Simulation summary

wurtzite SiGe (space group P6_3mc, #186) ([11-20]–[0001] shear strain: +2.4%) was studied in HSE06 (remark: without LO-TO splitting), where its highest phonon wavenumber at q = 0 (without LO–TO splitting) equals 420 cm^-1. Experiment gives Si0.5Ge0.5 (diamond-type random alloy, Fd-3m) a highest zone-centre phonon of 490 cm⁻¹ (film, 300 K, Raman scattering).

Within HSEsol, TaTi2SiC4 (space group P3m1) is found to have a cell volume per atom of 12.4 A^3/atom.